First-principles data

AsMnNa (#129), at p = 4.5 GPa by PET-OMat-S (machine-learned potential) → volume 16.9 Å³ per atom
Cd3Hg3SSe5 (P3m1) by PBEsol → volume 28.1 Å³ per atom
BaCuOS (#47), [001] axis strained uniaxially by +1.5% by PBEsol → volume 19.7 Å³ per atom
In4LiY5 (#123) by PET-OMat-S (machine-learned potential) → volume 26.3 Å³ per atom
ZrTiV3Ir (R3m) by PBEsol → volume 15.3 Å³ per atom
NiO4Pb3 (#167) by r²SCAN → volume 16.1 Å³ per atom
Zr5Se4 (I4/m), -2% uniaxial strain along [110] by PET-MAD-S 1.6 (machine-learned potential) → volume 22.2 Å³ per atom
NiPt2Zn (#47), ferromagnetic (001) planes stacked antiferromagnetically by r²SCAN → volume 13.7 Å³ per atom
AlPt5 (#65) by PBEsol → volume 14.7 Å³ per atom
CuHf2IrTi2 (#123), (001)-plane biaxial strain: -1.2% by PET-OMat-S (machine-learned potential) → volume 17.0 Å³ per atom
Cr8Hf2NbTa (#115) by PBEsol → volume 13.9 Å³ per atom
Mo2TaTe8Ti (#25) by rev-vdW-DF2 → volume 25.9 Å³ per atom
PbPdTi (#216) by PET-OMat-S+D3(BJ) (machine-learned potential) → volume 20.2 Å³ per atom
MgHg4Zn2Se7 (Imm2) by SG4 → volume 26.5 Å³ per atom
Fe3Co4Ni3 (P3m1) by r²SCAN → volume 11.0 Å³ per atom
NiCu (Pm-3m) by EAM (force field) → volume 12.1 Å³ per atom
MnSn2 (#140) by PET-OMat-S (machine-learned potential) → volume 19.3 Å³ per atom; vs experiment: volume = 20.13 Å³/atom (diffraction)
As3Mo2P5W2 (#8) by PET-OMAD-S (machine-learned potential) → volume 15.3 Å³ per atom
InPd5Zr4 (#123), [110] axis strained uniaxially by +2% by r²SCAN+D3(BJ) → volume 18.2 Å³ per atom
InOSm3 (#221) by PBEsol → volume 23.5 Å³ per atom
HfTa2C (Cmmm), +2% uniaxial strain along [100] by PBEsol → volume 15.9 Å³ per atom
CaLaLiSSe2 (#63) by GAM → volume 26.0 Å³ per atom
Al2CoCu2Nb (#51) by PBEsol → volume 12.9 Å³ per atom
Ge4Si5C3 (P3m1) by PBEsol → volume 15.8 Å³ per atom
Ni3RuY4 (#139), (001)-plane biaxial strain: +0.75% by r²SCAN → volume 19.4 Å³ per atom
C14H18Ag2Cl4N2 (C2/m) by rVV10 → volume 11.1 Å³ per atom
GeLa (#63) by r²SCAN → volume 27.1 Å³ per atom
Co4Fe3Ni (P-4m2), at 3 GPa by PBEsol → volume 10.6 Å³ per atom
K2Pb2Rb2SiSn (#38) by PBEsol → volume 40.2 Å³ per atom
Al2MoRh3 (#123), [001] axis strained uniaxially by +1.5% by r²SCAN → volume 13.7 Å³ per atom
CSe2 (#136), at p = 4.5 GPa by HSE06+D3 → volume 23.0 Å³ per atom
AlMnO8Sb2 (#65) by PET-OMat-S (machine-learned potential) → volume 11.2 Å³ per atom